* fcc Pd, at 5 GPa: LAK volume 15.8 Å³ per atom [experimental value: Pd (Fm-3m) at ambient pressure: volume = 14.71 Å³/atom (diffraction)]
* ordered In0.5Ga1.5O3 (space group #8), -3% biaxial strain in the (010) plane: r²SCAN calculated smallest direct gap 2.450 eV [experimental value: In0.5Ga1.5O3 (alloy, monoclinic beta-Ga2O3 type (dominant), C2/m): band gap = 4.55 eV (film)]